Compound, Symmetry, Case, experimental value, Functional, Remark, Calculated least direct gap [eV]
α-NbO2, I41/a, -, -, rev-vdW-DF2, -, 0.57
Pb7Bi4Se13, "C2/m, No. 12", lattice parameters and atomic positions from r2SCAN+rVV10, band gap 0.29 eV (monoclinic), G0W0 from r2SCAN, -, 0.98
hausmannite (Mn3O4), -, -, -, PBE+U, -, 1.41
CsCl-type TlBr, Pm-3m, on the r2SCAN+rVV10 structure, "smallest direct gap 3.02 eV (CsCl structure, 4.2 K, X6+ to X6-)", HISS, -, 2.68
TbPO4, "I41/amd, No. 141", -, -, PBE+D3, 4f levels left out, 6.01
rock-salt AgF, "Fm-3m, No. 225", -, "smallest direct gap 4.63 eV (single crystal, direct transition at zone centre)", r2SCAN0, -, 4.11
NaH3Se2O6, P21/c, -, "optical gap 4.9 eV (single crystal, 298 K, approximate value, optical absorption edge)", r2SCANh, -, 5.81
defect chalcopyrite CdIn2Te4, I-4, -, smallest direct gap 1.25 eV, DFT-HSE06, -, 1.69
Tl3TaS4, "I-43m, No. 217", -, optical gap 2.6 eV (optical transmittance edge), DFT-PBE, -, 2.62
kesterite Cu2ZnGeS4, I-4, on the r2SCAN structure, "band gap 2.07 eV (300 K, optical transmission)", HSE06 with spin-orbit coupling, -, 1.90
1T-TiSe2, "P-3m1, No. 164", -, "TiSe2 (P-3c1): band gap 0.11 eV (film, 2 layers, 10 K, ARPES)", DFT-HSE06, -, 0.57
Sr2Bi2O5, "Pnma, No. 62", -, -, revPBE, -, 2.39
CsCu2I3, "Cmcm, No. 63", -, -, DFT-r2SCAN, -, 2.36
wurtz-stannite AgCd2GaS4, -, -, "optical gap 2.15 eV (orthorhombic, 300 K)", r2SCANh, -, 2.24
Ag4V2O7, "Pbca, No. 61", r2SCAN-optimized structure, -, B3LYP, it relaxed far from the starting structure, 3.11
zircon-type NdVO4, -, r2SCAN-optimized structure, "optical gap 3.72 eV (zircon, single crystal, 298 K, UV-vis absorption)", DFT-HSE06, 4f levels left out, 4.52
Rb2Cu2TiS4, "P42/mcm, No. 132", -, -, optB86b-vdW, -, 1.88
xenotime YPO4, I41/amd, on the r2SCAN structure, band gap 8.1 eV, QSGW, -, 10.70
CaB6, "Pm-3m, No. 221", -, band gap 1.0 eV, HSE06+D3, -, 0.33
rhombohedral SbI3, R-3, on the r2SCAN+rVV10 structure, band gap 2.3 eV, "G0W0 from r2SCAN, plus r2SCAN's shift by spin-orbit coupling", -, 2.68
Ag2WO4, Pnn2, on the r2SCAN structure, "optical gap 3.22 eV (at an unstated temperature, on a commercial sample)", CAM-B3LYP, -, 6.03
K3B6O10Br, R3m, -, -, HSE06+D3, -, 6.74
bixbyite-type Tm2S3, -, -, -, HSEsol, 4f levels left out, 3.03
BaV2O5(SeO3), "Pnma, No. 62", r2SCAN-optimized structure, "band gap 2.13 eV (powder, UV-vis diffuse reflectance)", HISS, -, 3.95